Simulation summary

crystal & symmetry & system & functional & remark & result & experiment \\
\hline
ZnAlPS & R3m, No. 160 & - & DFT (r2SCAN) & - & density 3.22 g/cm³; energy above competing phases -8 meV/atom; cohesive energy 3.72 eV/atom & - \\
Mn6Co5Ga & Pmmm & double counting: fixed, bands: r2scan, kelvin: 600 & r2SCAN+DMFT at 600 K with a fixed double counting, paramagnetic & - & paramagnet's gap by DMFT 0.0 eV; paramagnet's largest lasting local moment along one axis by DMFT 3.33 μB; largest instantaneous local moment along one axis by DMFT 3.54 μB & - \\
Cr6O11 & P-1 & - & hybrid DFT (HSE06) & - & calculated least direct gap 1.30 eV; density 4.98 g/cm³; energy above competing phases 75 meV/atom & - \\
Sr$_2$AuIn$_5$ (100) & Cmcm, No. 63 & - & DFT (r2SCAN) & - & work function 3.7 eV & - \\
Y$_3$Zr$_2$N$_4$ & P$\bar{3}$m1, No. 164 & - & DFT (r2SCAN) & - & volume 15 Å³ per atom & - \\
barium trisulfide (001) & P$\bar{4}$2$_1$m, No. 113 & - & DFT (r2SCAN) & - & surface energy 0.4 J/m² & - \\
PtC$_8$S$_4$F$_{12}$ & P2$_1$/c, No. 14 & - & G₀W₀@r2SCAN (with r2SCAN's spin-orbit coupling added) & - & calculated least direct gap by G0W0 with spin-orbit coupling 2.82 eV; calculated excess of the least direct gap over the band gap by G0W0 with spin-orbit coupling 0.01 eV & - \\
LaPS$_3$ & Pna2$_1$, No. 33 & - & DFT (r2SCAN) & - & density 3.86 g/cm³; energy above competing phases 114 meV/atom; cohesive energy 4.58 eV/atom & - \\
Ti$_4$NbN$_4$ (001) & I4/m, No. 87 & - & DFT (r2SCAN) & - & work function 2.9 eV & - \\
La2Rh7 & R-3m & - & DFT (r2SCAN) & - & volume 18 Å³ per atom & La2Rh7 (P63/mmc): volume = 17.63 Å³/atom (diffraction) \\
Na$_2$PtTe$_2$ & Cmc2$_1$, No. 36 & - & hybrid DFT (HSE06) & - & calculated band gap 1.4 eV & - \\
chalcopyrite BeGeP$_2$ & - & - & r2SCAN+rVV10 & - & magnetic moment 0.0 μB per atom & - \\
Zn$_5$O$_2$(AsO$_4$)$_2$ & P$\bar{1}$, No. 2 & - & r2SCAN+U+rVV10 & - & bulk modulus 129 GPa & - \\
Er$_3$Co$_2$Ge$_4$ & C2/m, No. 12 & - & r2SCAN+DMFT at 600 K with a fixed double counting & 4f levels left out & magnetic ions' share of the states at the poorer edge of the gap by DMFT, taken as 0 if there is no gap or a wide band sets it 0.00 % & - \\
SrNiSi$_3$ & I4mm, No. 107 & - & DFT (r2SCAN) & - & shear strain at the peak stress 22 %; ideal shear strength of the (001) planes along a 11.86 GPa & - \\
CaBe$_2$As$_2$ & P$\bar{3}$m1, No. 164 & - & hybrid DFT (HSE06) & - & calculated band gap 1.3 eV & - \\
YNi3ZnB & P6/mmm & (11-22) surface, no spin & DFT (r2SCAN) & - & work function 4.0 eV & - \\
Ca$_4$HgO$_5$ & C2/m, No. 12 & - & DFT (r2SCAN) & - & shear modulus 54 GPa; Young's modulus 140 GPa & - \\
ordered AuBr$_{0.5}$Cl$_{1.5}$ (01$\bar{1}$) & P$\bar{1}$, No. 2 & - & r2SCAN+rVV10 & - & surface energy 0.2 J/m² & - \\
MoF3 & R-3c & - & hybrid DFT (HSE06) & - & calculated least direct gap 4.09 eV; density 4.05 g/cm³; energy above competing phases -154 meV/atom & density = 4.64 g/cm³ (hexagonal, 298 K) \\
dititanium nitride & P4/nmm, No. 129 & - & DFT (r2SCAN) & - & formation energy -1.4 eV per atom & Ti2N (P42/mnm): formation enthalpy = -397.4 kJ/mol (handbook value quoted as experimental) \\
tetragonal SrSnO3 & I4/mcm & - & TASK & - & calculated excess of the least direct gap over the band gap in TASK 0.01 eV & - \\
CuZn$_3$InS$_5$ & P1, No. 1 & - & hybrid DFT (HSE06) & - & calculated band gap 2.2 eV & - \\
GaOF & P4$_1$2$_1$2, No. 92 & - & derived from G0W0 with the Bethe-Salpeter equation (from r2SCAN) and from G₀W₀@r2SCAN & - & ratio of the lowest singlet exciton's binding energy to G0W0's least direct gap 8.3 % & - \\
BaCr2As2 & I4/mmm & double counting: fixed, bands: r2scan, kelvin: 600 & r2SCAN+DMFT at 600 K with a fixed double counting & - & magnetic ions' share of the states at the poorer edge of the gap by DMFT, taken as 0 if there is no gap or a wide band sets it 0.00 % & - \\
fcc aluminium & - & - & DFT (r2SCAN) & - & bulk modulus 95 GPa & bulk modulus = 76 GPa (fcc) \\
Sc3Co8Sn & P3m1 & no spin & DFT (r2SCAN) & - & shear modulus 72.3 GPa; Young's modulus 192 GPa & - \\
Bi$_2$S$_6$O$_{21}$ & P$\bar{1}$, No. 2 & - & hybrid DFT (HSE06) & - & calculated least direct gap 5.98 eV & - \\
ordered K$_{1.5}$Na$_{0.5}$RuO$_4$ & P$\bar{3}$m1, No. 164 & - & DFT (r2SCAN) & - & volume 17 Å³ per atom & - \\
Sr$_2$(O$_2$)F$_2$ & C2/m, No. 12 & - & TASK & - & calculated band gap 4.3 eV & - \\
Hf$_3$V$_2$Ga$_6$ & Pmmn, No. 59 & - & DFT (r2SCAN) & - & formation energy -0.5 eV per atom & - \\
Ni$_3$CuN & Pm$\bar{3}$m, No. 221 & - & DFT (r2SCAN) & - & formation energy 0.0 eV per atom & - \\